First-principles data

Task: estimate the PET-OMat-S+D3(BJ) (machine-learned potential) result for the Sb_Mo defect in trigonal WMoS4 (tungsten molybdenum sulfide) (space group P-3m1) (1 of 8 replaced).
Answer: energy of substitution 5.47 eV

Q: What does PBEsol give for the As_S defect in a sheet of SnS2 (tin sulfide) (1 of 24 replaced)?
A: The work function φ is 6.27 eV.

In the lab, Sn3N4 (Fd-3m) shows an ionisation energy of 5.9 eV (film).
Task: estimate the LAK result for a (0001)-oriented surface of β-Sn3N4 (slab thickness = 8.7 Å).
Answer: IP 5.91 eV

Q: What does PBE+D3(BJ) give for a two-dimensional (2D) nanosheet of monoclinic Bi5SbSeTe8 (space group Cm) (1-layer)?
A: The calculated smallest valence-to-conduction band gap at the same k-point is 1.130 eV.

Q: What does MACE-MPA-0+D3(BJ) (machine-learned potential) give for a (11-20)-oriented surface of trigonal CdZnO2 (cadmium zinc oxide) (space group P3m1) (slab thickness = 3.4 Å)?
A: The specific surface energy is 0.79 J/m2.

In the lab, WMoS2Se2 (alloy, P63/mmc) shows an optical gap of 1.74 eV (nanostructure, UV-Vis absorbance).
Task: estimate the PBE+D3(BJ) result for a two-dimensional (2D) nanosheet of monoclinic WMoS2Se2 (space group Cm) (2 layers thick).
Answer: calculated smallest valence-to-conduction band gap at the same k-point 1.094 eV

Q: What does LDA give for trigonal ZrTiBr2 (zirconium titanium bromide) (space group P3m1) (remark: doubtful: it includes the strain energy of another functional's geometry)?
A: The heat of formation is -1.12 eV per atom.

Q: What does PBE give for monoclinic BaPI (space group Cc)?
A: The atomic volume is 36.8 Å³/atom.

Task: estimate the PBE+D3(BJ) result for the Ga_In^× defect in rhombohedral InGaS2 (indium gallium sulfide) (space group R3m) (calculated in a cell of 28 atoms).
Answer: average outward displacement of the defect's nearest neighbors -0.163 Å and maximum host-atom displacement Δr_max 0.166 Å

Task: estimate the PW91 result for hexagonal WSiC2 (space group P63mc).
Answer: mean density of states in a window of roughly ±0.2 eV centred on EF 0.458 states/eV per atom

As measured, undoped KBiS2 (R-3m) has a band gap of 1.55 eV (powder, diffuse reflectance).
Q: What does HSEsol give for the Bi_K^× defect in beta-KBiS2 (calculated in a cell of 28 atoms)?
A: The calculated maximum bandgap in the neighbourhood of the Fermi energy is 1.674 eV, the calculated ε(lowest unoccupied) − ε(highest occupied) is 0.000 eV, the net spin magnetization integrated over the cell is 0.000 μB and the largest local magnetic moment (spin contribution) is 0.000 μB.

Task: estimate the r2SCAN result for Si substituting for Al (next to 1 Bi and 3 Sb) in Al3GaSb3Bi (space group Pmm2) (1 in 12).
Answer: unit-cell parameter a 4.396 Å, b-axis length 8.817 Å, cell parameter along the c axis 6.230 Å, average distance from the impurity site to the 4 nearest atoms 2.666 Å and change in cell volume per atom 0.705 %